First-principles data

Calculations on Mn2Rh3Ge (No. 164) with SevenNet-0 (machine-learned potential) (remark: without LO-TO splitting) yield a maximum zone-center phonon frequency (no LO-TO splitting) of 229 cm⁻¹. Calculations on Ag2SnGeTe4 (No. 42) with DFT (r2SCAN) yield a mean atomic volume of 32.5 Å3/atom. Calculations on Cs2IrCl4IBr (No. 107) with vdW-DF-C09 yield a computed bandgap of 0.00 eV. With OFR2, we obtain for Hf3Ta3Si4 (No. 38) (+1% uniaxial strain along [100]) a density of states within about 0.2 eV of the Fermi energy of 0.300 states/eV per atom. Calculations on α-B2O3 (No. 152) (-3% uniaxial strain along [0001]) with DFT-PBEsol (remark: doubtful) yield a hole effective mass (harmonic mean over directions) of 3.392 m_e. Calculations on ScICl (No. 2) with r2SCAN+D3(BJ) (remark: doubtful: a label or description may not fit the structure that was computed) yield a density of states within about 0.4 eV of the Fermi energy of 0.736 states/eV per atom. With hybrid DFT (HSE06), we obtain for NbCo (R-3m) a density of states within about 0.2 eV of the Fermi energy of 0.673 states/eV per atom, an electron spin polarization in an energy window around E_F of 8.87 %, a largest single-site spin moment (m_max) of 1.942 Bohr magnetons and an energy difference ΔE with respect to the Pmma phase of -123.9 meV atom⁻¹. Calculations on Li2Lu2Pd2SiGe (No. 160) with DFT (r2SCAN) yield a hole effective mass (harmonic mean over directions) of 0.210 m_e, a modulus of rigidity (Hill average) of 46.53 GPa, a Hill-averaged Young's modulus of 121.6 GPa, an elastic constant C11 of 180.1 GPa and an elastic constant C12 of 73.33 GPa. With DFT (LDA), we obtain for TeAsI (No. 5) (remark: doubtful: it includes the strain energy of another functional's geometry) a relative energy E_rel (reference: P21/m ordering) of 83.08 meV atom⁻¹. Calculations on pyrochlore Ca2Ru2O7 with DFT (r2SCAN) yield a heat of formation of -1.95 eV per atom. Calculations on BaCuTeF (P4/nmm) (on the lattice of BaCuSeF) with DFT-PBEsol yield a mean NN distance of 2.561 angstrom and a mean Te-site bond distance (CN = 4) of 2.573 angstrom. Calculations on PtNiCu3Al5 (Cm) with PET-OMat-S (machine-learned potential) yield a modulus of rigidity (Hill average) of 61.94 GPa, a Hill-averaged Young's modulus of 159.9 GPa, a VRH Poisson's ratio of 0.291, an aggregate compressional wave velocity V_P of 5.561 km/s, a S-wave velocity of the polycrystalline material of 3.019 km/s and a Debye temperature (elastic) of 414.6 K. With r2SCAN+D3(BJ), we obtain for SO2 (No. 4) a computed lowest direct bandgap of 3.258 eV. Calculations on WC-type ZrSe with RPA@r2SCAN (remark: doubtful: it includes the strain energy of another functional's geometry) yield a heat of formation of -1.56 eV per atom. Calculations on BaSrNb2O6 (No. 225) with optB88-vdW yield a density of states within about 0.2 eV of the Fermi energy of 0.246 states/eV per atom. Calculations on C2H6Br2SSe (No. 14) (at 0.5 GPa) with rVV10 yield a minimum optical phonon frequency ω_min at the Γ point (imaginary modes negative) of 15.79 cm⁻¹. Calculations on BaGa2PbO6 (No. 148) with N12 (remark: without LO-TO splitting) yield a maximum zone-center phonon frequency (no LO-TO splitting) of 545 cm⁻¹. Calculations on Au3Ag4In2 (No. 12) with SevenNet-l3i5 (machine-learned potential) yield a modulus of rigidity (Hill average) of 7.82 GPa, a Hill-averaged Young's modulus of 22.84 GPa, a VRH Poisson's ratio of 0.459, an aggregate compressional wave velocity V_P of 2.925 km/s, a S-wave velocity of the polycrystalline material of 0.801 km/s and a Debye temperature (elastic) of 102.1 K. Calculations on Cu2SnAs2 (I-42d) with PBEsol+D3 yield a mean atomic volume of 19.9 Å3/atom. Calculations on La2Rh4FeSb3 (No. 115) (on the lattice of La2Rh4FeAs3) with revTPSS yield a density of states within about 0.2 eV of the Fermi energy of 0.587 states/eV per atom, an electron spin polarization in an energy window around E_F of -11.42 % and a largest single-site spin moment (m_max) of 2.737 Bohr magnetons. Calculations on W5Ir (Cmmm) with hybrid DFT (HSE06) yield a mean atomic volume of 15.6 Å3/atom. Calculations on Ru4Co2PdNi (Amm2) with hybrid DFT (HSE06) yield a computed bandgap of 0.00 eV. With rVV10, we obtain for C10H18Br2N4S2Sn (No. 2) (at 3 GPa) a mean atomic volume of 9.7 Å3/atom. In experiments on C10H18Br2N4S2Sn (P-1) at ambient pressure, the volume is 11.75 Å³/atom (293 K, diffraction). With DFT-PBEsol, we obtain for Ag3P (No. 221) a hole effective mass (harmonic mean over directions) of 0.606 m_e, an elastic constant C11 of 142.9 GPa, an elastic constant C12 of 11.62 GPa and an elastic constant C44 of -1.65 GPa.